Calculated properties

compound & space group & case & measured & theory & remark & result \\
\hline
Li3BN2 & I41/amd & - & - & DFT (PBEsol) & without LO-TO splitting & highest Γ-point phonon frequency 1726 cm⁻¹ \\
Ca2SiO4 & P21/c & - & volume 12.32 Å³/atom (diffraction) & PBE+D3(BJ) & - & V/N 13.6 Å3/atom \\
NiRhCo$_{2}$P$_{2}$ & P-62m, no. 189 & [0001] axis strained uniaxially by +1% & - & DFT (PBE) & - & ⟨ε$_{⊥}$⟩ -0.354 % \\
CsCl-type AgLa & Pm-3m, no. 221 & - & - & PET-OMAD-S (machine-learned potential) & - & enthalpy of formation -0.34 eV/atom \\